crystal, symmetry, case, theory, remark, average volume per atom [A^3/atom], experiment
bismuth molybdenum nitride (BiMoN3), #99, -, GGA-PBE, -, 14.8, -
zinc metavanadate (ZnV2O6), #5, +2.25% biaxial strain in the (001) plane, GGA-PBEsol, doubtful, 13.8, -
lanthanum silver silicide (LaAg3Si2), #191, -, GGA-PBE, -, 20.0, -
indium niobium carbide (InNbC2), #186, -, PET-OMAD-S (machine-learned potential), -, 15.1, -
theta-aluminum oxide, -, -3% biaxial strain in the (001) plane, rigid-ion Morse (force field), -, 8.6, unstrained Al2O3 (C2/m): volume 9.37 Å³/atom (diffraction)
Sn2Si3Ge5, C2, -2% uniaxial strain along [100], GGA-PBEsol, -, 23.5, -
MgMnBi, F-43m, -, optB86b-vdW, -, 23.2, -
tantalum tungsten titanium nitride (TaWTi2N4), #156, +1.6% uniaxial strain along [0001], CHGNet 0.3.0 (machine-learned potential), -, 10.3, -
Pb6SSe2Te3, #5, -, SevenNet-l3i5 (machine-learned potential), -, 32.2, -
tin disulfide (SnS2), #87, -0.75% uniaxial strain along [001], LDA, -, 26.4, -
hafnium zirconium titanium hydride (Hf2ZrTi3H6), #6, +2.4% uniaxial strain along [001], GGA-PBE, -, 11.5, -
Fe8Co7Ni intermetallic, #123, -1% biaxial strain in the (001) plane, MACE-MPA-0 (machine-learned potential), -, 11.6, -